Compound & Symmetry & System & experimental value & Method & Result \\
\hline
L12 Pd$_{3}$Fe & - & - & a = 3.852 Å (AuCu3 type, 296 K, ordered, about 12% Pd on Fe sites, neutron powder diffraction) & PBE & a-axis length 3.888 Å \\
Ga$_{2}$NAs & P$\bar{4}$m2 & - & - & PBEsol & a-axis length 3.591 Å; lattice constant c 5.090 Å; ρ$_{calc}$ 5.779 g/cc; ⟨d$_{NN}$⟩ 2.133 Å; average nearest-neighbor distance around Ga (CN = 2) 2.055 Å \\
ordered Hf$_{0.25}$Ti$_{0.75}$Si & Pm & substitutional Al impurity at the Si site (Al$_\text{Si}$) (site 1 of 4), x_Al = 12.5% & - & r2SCAN & a-axis length 5.095 Å; lattice parameter b 3.687 Å; lattice constant c 6.635 Å; average nearest-neighbor distance at the 9-coordinate dopant site 2.660 Å; ΔV$_{atom}$/V$_{atom}$ 1.573 % \\
Mo$_{6}$SnS$_{8}$ Chevrel phase & - & substitutional Br impurity at the S site (Br$_\text{S}$) (3-fold site), substituted fraction x = 1/16 & - & PBE & a-axis length 9.281 Å; lattice constant c 11.58 Å; average nearest-neighbor distance at the 3-coordinate dopant site 2.577 Å; ΔV$_{atom}$/V$_{atom}$ 1.547 % \\
MoSSe & P$\bar{6}$m2 & substitutional As impurity at the Se site (As$_\text{Se}$), +2% biaxial strain in the (0001) plane, 1/8 doping & - & rev-vdW-DF2 & a-axis length 3.275 Å; lattice constant c 12.44 Å; average nearest-neighbor distance at the 3-coordinate dopant site 2.526 Å; ΔV$_{atom}$/V$_{atom}$ -1.294 % \\
BSb & F$\bar{4}$3m & - & - & PBE & a-axis length 5.273 Å; ρ$_{calc}$ 6.008 g/cc; ⟨d$_{NN}$⟩ 2.283 Å; average nearest-neighbor distance around B (CN = 4) 2.283 Å \\
BaTiO$_{3}$ & Amm2 & - & a = 3.99, b = 5.669, c = 5.682 Å (diffraction, on the paper's own axes) & PBE & a-axis length 3.977 Å; lattice parameter b 5.799 Å; lattice constant c 5.851 Å \\
fcc Al & - & - & a = 4.049 Å (fcc, powder XRD) & PBEsol & a-axis length 4.016 Å \\
K$_{2}$PdCl$_{4}$ & P4/mmm & - & a = 7.04, c = 4.1 Å (tetragonal) & PBEsol & a-axis length 6.985 Å; lattice constant c 4.093 Å \\
4H-ZnS & - & ε$_{biaxial}$ = +1.6%, strain plane (0001) & unstrained ZnS (4H, P63mc): a = 3.814, c = 12.46 Å & PBEsol & a-axis length 3.847 Å; lattice constant c 12.28 Å \\
YScIn2N4 & R-3m & Mg substituting for Sc, 1 in 4 & - & r2SCAN & a-axis length 3.337 Å; lattice constant c 31.76 Å; average nearest-neighbor distance at the 6-coordinate dopant site 2.311 Å; ΔV$_{atom}$/V$_{atom}$ -0.194 % \\
ordered Si$_{0.5}$Ge$_{2.5}$N$_{4}$ & Pm & substitutional O impurity at the N site (O$_\text{N}$) (site 5 of 8), x_O = 12.5% & - & r2SCAN & a-axis length 8.051 Å; lattice parameter b 3.094 Å; lattice constant c 8.037 Å; average nearest-neighbor distance at the 3-coordinate dopant site 1.889 Å; ΔV$_{atom}$/V$_{atom}$ 3.313 % \\